Calculated properties

When GaScYN3 (P3m1, trigonal) (+1.5% uniaxial strain along [1-100], other dimensions held) is calculated with ωB97X, the calculated smallest direct gap is 7.636 eV.
We ran HSE06 on SnC2N2S2 (P-1, triclinic) and found that its calculated smallest direct gap is 3.253 eV. In the lab, it shows an optical gap of 3.37 eV (powder, diffuse reflectance).